{"compound": "double perovskite barium lutetium tantalate", "method": "DFT-HSE06", "remark": "without LO-TO splitting", "top zone-centre optical mode [cm-1]": 837}
{"compound": "CuMnZn6", "space_group": "P4/mmm", "system": "ε_biax = -2% in the (001) plane", "method": "DFT-r2SCAN", "out-of-plane strain normal to (001) [%]": 4.429}
{"compound": "MgZr4Cu", "space_group": "P4/mmm", "method": "r²SCAN+SOC", "V/N [Å3/atom]": 21.3}
{"compound": "Al3LaNi2", "space_group": "P6/mmm", "method": "DFT-PBEsol", "ρ(300 K) [μΩ-cm]": 26.7}
{"compound": "AsCaPd2Si", "space_group": "I4mm", "method": "PET-OMat-S (machine-learned potential)", "softest optical mode frequency at q = 0 (negative if unstable) [cm-1]": 90.23}
{"compound": "AgAlCd2S4", "space_group": "I-42m", "method": "PBEsol+D3(BJ)+U", "computed min. direct gap [eV]": 1.272}
{"compound": "Fe7Ga", "space_group": "I4/mmm", "system": "+3% biaxial strain in the (110) plane", "method": "DFT-PBEsol", "softest optical mode frequency at q = 0 (negative if unstable) [cm-1]": 151.6}
{"compound": "NaScSe2", "space_group": "R3m", "method": "DFT-HSE06", "D_calc [g/cm^3]": 3.667, "mean nearest-neighbor separation [Å]": 2.729, "unit cell dimension a [Å]": 3.938, "c-axis length [Å]": 22.85, "avg. NN distance at the Na site (4 neighbors) [Å]": 2.881}
{"compound": "Ti2ZrC3", "space_group": "Immm", "system": "on the lattice of Ti2VC3", "method": "DFT (LDA)", "mean density of states in a window of roughly ±0.2 eV centred on EF [states/eV per atom]": 0.134}
{"compound": "MnTe4Ti", "space_group": "P-3m1", "system": "1 GPa", "method": "HISS", "magnetic moment per atom [μB per atom]": 0.52}
{"compound": "Cd4S2Se3Zn", "space_group": "R3m", "method": "PET-MAD-S 1.6 (machine-learned potential)", "bulk modulus K [GPa]": 54}
{"compound": "Ag2Te4VZn", "space_group": "I-4", "method": "DFT-r2SCAN", "remark": "without LO-TO splitting", "top zone-centre optical mode [cm-1]": 268}
{"compound": "CdCu2I4", "space_group": "I-42m", "method": "rMS-RPBEl", "me* [m0]": 0.28}
{"compound": "GaH6Y", "space_group": "R-3m", "method": "rVV10", "computed band gap [eV]": 0.00}
{"compound": "Cu2HgO4", "space_group": "I41/amd", "method": "DFT-r2SCAN", "softest optical mode frequency at q = 0 (negative if unstable) [cm-1]": 15.07, "mean phonon thermal conductivity κph at a temperature of 300 K [W/m·K]": 6.690, "κL (⊥ c, 300 K) [W/m·K]": 9.890, "isotopically pure lattice thermal conductivity κ_pure at 300 K, averaged over x, y and z [W/m·K]": 6.830}
{"compound": "Sc2N", "space_group": "P-3m1", "method": "optB88-vdW", "mean density of states in a window of roughly ±0.2 eV centred on EF [states/eV per atom]": 0.991, "mean Fermi velocity ⟨vF⟩ [10⁵ m/s]": 2.317}
{"compound": "MgHf3N4", "space_group": "Pm-3m", "system": "+1.2% shear strain between [001] and [110]", "method": "PET-OMAD-S (machine-learned potential)", "softest optical mode frequency at q = 0 (negative if unstable) [cm-1]": 143.7}
{"compound": "dilithium peroxide", "space_group": "P4_2/mnm", "system": "5 GPa", "method": "DFT-HSE06", "V/N [Å3/atom]": 8.9, "measured": "LiO (P63/mmc) at ambient pressure: volume = 8.47 Å³/atom (diffraction)"}
{"compound": "Cd3S2Se4Zn3", "space_group": "Cm", "method": "SevenNet-l3i5 (machine-learned potential)", "softest optical mode frequency at q = 0 (negative if unstable) [cm-1]": 37.37}
{"compound": "Ba4CdZn", "space_group": "Cmmm", "method": "DFT-r2SCAN", "softest optical mode frequency at q = 0 (negative if unstable) [cm-1]": 41.60}
{"compound": "CoLaY", "space_group": "Immm", "method": "DFT-HSE06", "V/N [Å3/atom]": 26.2}
{"compound": "AgPdTi2", "space_group": "P4/mmm", "method": "DFT-r2SCAN", "remark": "doubtful", "mean density of states in a window of roughly ±0.2 eV centred on EF [states/eV per atom]": 1.192}
{"compound": "BBaLiSe3", "space_group": "C2/m", "system": "6 GPa", "method": "DFT-r2SCAN", "remark": "without LO-TO splitting", "top zone-centre optical mode [cm-1]": 762}
{"compound": "SrTaPt", "space_group": "P4/nmm", "method": "SevenNet-l3i5 (machine-learned potential)", "remark": "doubtful: it relaxed to a cell whose proportions differ from the given one's by over 8%", "softest optical mode frequency at q = 0 (negative if unstable) [cm-1]": 50.55}
{"compound": "Mg3Pt2Sc3", "space_group": "P-62m", "method": "r²SCAN+rVV10", "V/N [Å3/atom]": 20.3}
{"compound": "Ta6Ge2P", "space_group": "P-62m", "method": "optB86b-vdW", "remark": "doubtful: it includes the strain energy of another functional's geometry", "ΔHf [eV/atom]": -0.41}
{"compound": "B2LuY", "space_group": "P-1", "method": "DFT-r2SCAN", "computed band gap [eV]": 0.00}
{"compound": "Al4NbTa3V4", "space_group": "Pmm2", "method": "SevenNet-0 (machine-learned potential)", "remark": "doubtful: it relaxed to a cell whose proportions differ from the given one's by over 8%", "bulk modulus K [GPa]": 155}
{"compound": "MgLuAu2Zn2", "space_group": "P-3m1", "method": "PET-OMat-S (machine-learned potential)", "softest optical mode frequency at q = 0 (negative if unstable) [cm-1]": 51.10}
{"compound": "Ta2TiFe3Co3Si3", "space_group": "Imm2", "method": "DFT-r2SCAN", "mean Ta–neighbor distance (8 nearest neighbors) [Å]": 2.510}
{"compound": "C2BiO3", "space_group": "C2/m", "system": "-0.8% biaxial strain in the (100) plane", "method": "GW (G0W0@r²SCAN)", "computed band gap [eV]": 4.12}
{"compound": "In2BiAs", "space_group": "I-42d", "method": "DFT-PBEsol", "bulk modulus K [GPa]": 44}